First-principles data

Pb2ZrTiO6 (lead zirconate titanate 50/50) (R3m, No. 160) by DFT-PBE => mean electron mass 1.48 electron masses
CrZrCN (R3m, No. 160) by PET-OMat-S (machine-learned potential) (remark: not the ground state) => energy of formation -0.7 eV per atom
Si4C3Ge (Pm, No. 6), (001) in-plane biaxial strain of +1% by DFT-PBEsol => calculated band gap 0.0 eV
La2CoAlO6 (P4/mmm, No. 123) by DFT-PBE (remark: doubtful) => density of states within about 0.2 eV of the Fermi level 0.200 states/eV per atom, spin polarisation near the Fermi level -30.79 %
SrCa2F6 (P-3m1), -3.6% biaxial strain in the (0001) plane by HSE06@PBE => calculated smallest direct gap 9.663 eV
Ge3C (R3m, No. 160) by MACE-MPA-0 (machine-learned potential) => energy of formation 0.5 eV per atom
AgCuS (copper silver sulfide) (Cmcm, No. 63) by GW (G0W0 from PBE) (remark: doubtful: the step to a band edge, which was taken from another method's bands, may not hold here) => calculated band gap 0.6 eV [expt.: AgCuS (room-temperature orthorhombic (beta), Cmc21): band gap = 0.9 eV (optical diffuse reflectance)]
Co3ZnF8 (P2/m), -3% uniaxial strain along [010] by PET-OMat-S (machine-learned potential) => volume 12 Å³ per atom
VHf2NbO8 (Cmm2, No. 35) by DFT-PBE (remark: doubtful: it includes the strain energy of another functional's geometry) => energy of formation -2.9 eV per atom
Hf3NbO8 (Pm-3m, No. 221), at a pressure of 1.5 GPa by DFT-PBE (remark: doubtful: the average over energy may be far from the value at the Fermi level itself, and can even change the other way) => density of states within about 0.4 eV of the Fermi level 0.328 states/eV per atom
magnesium aluminium oxide spinel by rigid-ion Morse (force field) => shear modulus (Hill average) 80.00 GPa, Young's modulus (Hill average) 213.0 GPa, energy relative to the Imma structure 16.61 meV/atom [expt.: shear modulus = 108.3 GPa (spinel, single crystal, 298 K, natural crystal, isotropic Hashin-Shtrikman average of single-crystal constants, rectangular parallelepiped resonance), Young's modulus = 240 GPa (spinel, ceramic, sintered, about 5% porosity)]
NaMnVF6 (P42nm), +1% biaxial strain in the (001) plane by DFT (r2SCAN) => net moment 0.8 μB per atom